Computed values

(11-20)-oriented CoNi2Cu5 surface [R3m, No. 160], 5.0 Å film by DFT (PBEsol) => net magnetic moment 0.33 μB/atom
(11-20)-oriented Fe2Co surface [P-6m2, No. 187], 6.1 Å film by HSE06 hybrid DFT => net magnetic moment 2.56 μB/atom
W2Sn2S7Se [Cm], neutral S vacancy (site 2 of 5), 36-atom cell by DFT (PBEsol) => density of states within about 0.4 eV of the Fermi level 0.327 states/eV per atom
(11-20)-oriented TaWN surface [P3m1, No. 156], 4.6 Å film by vdW-DF => work function 3.46 eV
Sr2IrN2 [I4/mmm, No. 139] by DFT (PBEsol) (remark: without LO-TO splitting) => highest zone-center phonon frequency 836 cm-1
(100)-oriented Mn2Fe3Ni2 surface [C2/m, No. 12], 4.9 Å film by r2SCAN meta-GGA (remark: not the ground state) => net magnetic moment 2.39 μB/atom
(11-20)-oriented BaCaAu2As2 surface [P-3m1, No. 164], 11.1 Å film by r2SCAN meta-GGA (remark: doubtful: it includes the strain energy of another functional's geometry) => surface energy 0.80 J/m2
HfTeSe4 [C2/m, No. 12], 2D sheet, 1 layer by HSE03+SOC => theoretical band gap 1.24 eV
V4CoOs3 [Im-3m, No. 229] by r2SCAN meta-GGA (remark: doubtful) => shear modulus (Hill average) 135.7 GPa, Young's modulus (Hill average) 349.6 GPa, highest zone-centre vibration of the computed cell 299.0 cm⁻¹, orbital moment of the most magnetic element 0.050 μB, Poisson's ratio (Hill average) 0.288, longitudinal speed of sound in a polycrystal 5.925 km/s
DyRh2Si2 [I4/mmm, No. 139] by PBEsol+U => density of states within about 0.2 eV of the Fermi level 1.153 states/eV per atom, spin polarisation near the Fermi level -65.66 %, largest spin moment on one atom 4.508 μB; vs lab value: ordered moment 9.9 μB (for Dy, give or take 1, below 52 K, by neutron diffraction, on a powder)
Sc2Se3 [R-3m, No. 166], 2D sheet, 3 layers by SevenNet-0+D3(BJ) (machine-learned potential) => cleavage energy 0.40 J/m2
BaPdI4O12 [P1, No. 1], Sn_I (site 3 of 4), 25% Sn by DD-RSH-CAM (remark: doubtful) => theoretical widest gap near the Fermi level 2.872 eV; vs lab value: undoped BaPdI4O12 (P1): band gap 1.97 eV (UV-vis diffuse reflectance)
(010)-oriented La3Ni4Ga2 surface [C2/m, No. 12], 4.2 Å film by DFT-LDA => density of states within about 0.2 eV of the Fermi level 0.791 states/eV per atom
Na2Tl3Br5, slab cut parallel to the (100) plane, about 13 Å thick (on the ordered crystal's own axes), with In for the outermost Tl by HSE06 hybrid DFT => theoretical band gap 3.31 eV
(101)-oriented Ta2Al surface [I4/mcm, No. 140], 17.8 Å film by HSE06 hybrid DFT => theoretical band gap 0.00 eV; vs lab value: bulk Ta2Al (P42/mnm): band gap 0 eV (metallic, no gap)
Hf3Ti5C2N4 [P1] by DFT (PBEsol) => theoretical band gap 0.00 eV